Calculated properties

We ran r2SCAN on Ac₂NiSi [Amm2, No. 38] and found that its magnetic moment per atom is 0.00 Bohr magnetons per atom. We ran derived from HSE06, and from the study of doping limits (r²SCAN+rVV10, against HSE06's band edges) on Li₂HgSiSe₄ [P2₁, No. 4] and found that its separation of the n-type and p-type Fermi-level pinning energies is 0.80 eV. When Co3NiSi10 [P-3m1] is calculated with r2SCAN, the D_calc is 4.55 g/cm^3, the formation energy with respect to competing phases is 50 meV atom⁻¹, the atomisation energy per atom is 4.99 eV/atom and the density of states at the Fermi level is 0.27 per eV per atom. We ran r2SCAN on MAX-phase Hf₂SnN and found that its bulk modulus is 161 GPa. We ran r²SCAN+rVV10 on NaCl-type magnesium telluride (ISPIN = 1) and found that its mean atomic volume is 26.0 A^3/atom. When MgTe (P63mc) is measured, the volume is 32.42 Å³/atom (diffraction). We ran r2SCAN on CrMn₇Si₂B₃ [Pmmn, No. 59] and found that its modulus of rigidity is 117 GPa and its Young modulus is 283 GPa. When IrSiTe₃ [R3̄, No. 148] is calculated with HSE06+D3, the calculated direct gap Eg^dir is 1.25 eV, the calculated band gap including spin-orbit coupling is 0.38 eV, the D_calc is 8.26 g/cm^3 and the formation energy with respect to competing phases is 122 meV atom⁻¹. We ran r2SCAN on the (101̄2) Zr₅Sb₃O surface [P6₃/mcm, No. 193] and found that its surface formation energy is 1.06 J/m^2. When TiTaO4 [I41md] is calculated with HSE06, the calculated direct gap Eg^dir is 1.92 eV. We ran r2SCAN on MgNi2Ge [Pnma] and found that its ΔEf is -0.27 eV/atom. We ran r2SCAN on Y₃Ni₂RhSb₃ [P3m1, No. 156] and found that its ΔEf is -1.01 eV/atom. When Li6Nb5WOF35 [P1] is calculated with r²SCAN+rVV10, the mean atomic volume is 11.6 A^3/atom. We ran r2SCAN on CsBaHO [F4̄3m, No. 216] and found that its mean atomic volume is 25.9 A^3/atom. When YNb₃O₆ [P6₃22, No. 182] is calculated with HSE06, the calculated direct gap Eg^dir is 2.36 eV and the calculated band gap including spin-orbit coupling is 2.27 eV. We ran r2SCAN on PbTcO₃ [C2/c, No. 15] and found that its ΔEf is -1.48 eV/atom. We ran r²SCAN+rVV10 on SrSiF [R-3m] and found that its modulus of rigidity is 43 GPa and its Young modulus is 106 GPa. We ran r2SCAN on AlHfTe [P4/nmm] and found that its D_calc is 8.42 g/cm^3, its formation energy with respect to competing phases is 210 meV atom⁻¹, its atomisation energy per atom is 4.62 eV/atom and its density of states at the Fermi level is 0.45 per eV per atom. When CuMgBeAlS₄ [I4̄, No. 82] is calculated with HSE06, the calculated band gap is 3.50 eV. When CsRbSc₆Hf₈N₁₆ [P2/m, No. 10] is calculated with r2SCAN, the mean atomic volume is 12.7 A^3/atom. When the (011) surface of MgCdHf2N4 [P2/c] is calculated with r2SCAN, the surface formation energy is 1.29 J/m^2. When Na₅WSbSe₈ [Pnc2, No. 30] is calculated with r²SCAN+rVV10, the calculated band gap is 1.36 eV. We ran r2SCAN on YAsTe [P4/nmm, No. 129] and found that its magnetic moment per atom is 0.00 Bohr magnetons per atom. We ran r²SCAN+rVV10 on La3Bi5O8I4Cl4 [Pmm2] and found that its D_calc is 7.02 g/cm^3, its formation energy with respect to competing phases is 28 meV atom⁻¹ and its atomisation energy per atom is 4.53 eV/atom. We ran DD-RSH-CAM with spin-orbit coupling on Na₂HfGeO₅ [P2₁2₁2₁, No. 19] and found that its calculated lowest direct band-to-band transition energy minus band gap in DD-RSH-CAM is 0.00 eV.